r2SCAN+D4 run on Cs3AsS3 (R3m) finished: harmonic mean of the directional hole effective masses = 2.237 mₑ
HSE06 run on HfPtO4 (I41md) (remark: without LO-TO splitting) finished: ω_max(Γ) = 799 cm^-1
HSE12s run on EuMn2P2 (P-3m1) finished: largest local spin magnetic moment μ_spin = 7.050 μ_B
r2SCAN run on In4BAs5 (I-4) finished: harmonic mean of the directional hole effective masses = 0.089 mₑ
LDA run on TiPt2Se4Te2 (P-3m1), uniaxial strain ε = -1% along [11-20] finished: electronic DOS in a window of about ±0.2 eV centered on the Fermi energy = 0.498 states/eV per atom, largest local spin magnetic moment μ_spin = 0.000 μ_B
LAK run on ScPtP (F-43m) finished: V/N = 18.5 Å³/atom
r2SCAN run on chalcopyrite silver indium selenide (I-42d), uniaxial strain ε = -3% along [110] finished: V/N = 27.8 Å³/atom [experimental value: unstrained AgInSe2 (I-42d): volume 27.27 Å³/atom (diffraction)]
HLE17 run on SrPb3S4 (Cmmm) finished: theoretical VBM–CBM gap = 1.63 eV
LDA run on CrB-type scandium monosilicide (Cmcm), uniaxial strain ε = -3% along [010] (remark: without LO-TO splitting) finished: ω_max(Γ) = 421 cm^-1
HSE06 run on RhCuAl6 (Fm-3m) finished: formation enthalpy = -0.27 eV/atom
N12 run on AgPbSeF (P4/nmm), biaxial ε∥ = -1.5%, (001) plane finished: V/N = 19.6 Å³/atom
r2SCAN run on Ge2ZnS2Te (P3m1) (remark: doubtful: it relaxed to a cell whose proportions differ from the given one's by over 8%) finished: harmonic mean of the directional hole effective masses = 0.582 mₑ, modulus of rigidity (Hill average) = 9.82 GPa, Young's modulus E in the Hill approximation = 25.39 GPa, C11 = 83.10 GPa, C12 = 37.68 GPa
rSCAN run on Al2SSe2 (Imm2) finished: theoretical VBM–CBM gap = 2.73 eV
HSE06 run on Hf2TiN2 (C2/m) finished: V/N = 12.9 Å³/atom
LDA run on ordered VCoSi0.75Ge0.25 (P-43m) finished: excess enthalpy over a mechanical mixture of F-43m VCoGe and F-43m VCoSi = 0.279 meV atom⁻¹
PBEsol run on Cu2ZnSiS2Se2 (Fmm2), biaxial ε∥ = -2%, (001) plane finished: V/N = 18.8 Å³/atom
r2SCAN run on NaHS (I4/m), +2.4% biaxial strain in the (001) plane (remark: without LO-TO splitting) finished: ω_max(Γ) = 2563 cm^-1
r2SCAN+D3(BJ) run on BTeF (Amm2) (remark: without LO-TO splitting) finished: ω_max(Γ) = 1305 cm^-1
PBEsol run on MoZr2TiN4 (Cmmm) (remark: without LO-TO splitting) finished: ω_max(Γ) = 616 cm^-1
rVV10 run on ScSb3Se2Te4 (R3m) finished: V/N = 31.2 Å³/atom
r2SCAN+rVV10 run on MnGa (Pm-3m) finished: V/N = 14.1 Å³/atom
HSE06 run on CdBiO2I (I4mm) finished: theoretical min. direct gap = 2.719 eV [experimental value: CdBiO2I (alloy, I4/mmm): band gap 2.52 eV (nanostructure, optical absorption edge)]
r2SCAN run on BeHF (I212121) finished: static relative permittivity = 3.6
MACE-MPA-0 (machine-learned potential) run on YAlN2 (P3m1) finished: formation enthalpy = -1.27 eV/atom
PET-OMat-S (machine-learned potential) run on Pb4GeTe5 (Immm) finished: bulk modulus K = 39 GPa
r2SCAN run on Mg3Zn3S2Te4 (Cm) finished: ⟨ε∞⟩ = 5.807, directionally averaged long-wavelength refractive index = 2.410
r2SCANh run on ordered LiZnAs0.5P0.5 (Cm), uniaxial strain ε = +2.4% along [100] finished: theoretical min. direct gap = 1.869 eV
HSE06 run on ScRuNiAl (F-43m) finished: formation enthalpy = -0.78 eV/atom
PBEsol run on LaYV2O8 (I-4), -3% (100) biaxial strain, out-of-plane dimension fixed finished: static relative permittivity = 17.0
LDA run on TiPt2S2Se4 (P3m1), -0.5% biaxial strain in the (0001) plane finished: theoretical VBM–CBM gap = 0.00 eV
rMS-RPBEl run on PtAs (P-3m1) finished: V/N = 19.3 Å³/atom
PET-MAD-S 1.6 (machine-learned potential) run on RuPtGa2 (P4/mmm) finished: bulk modulus K = 200 GPa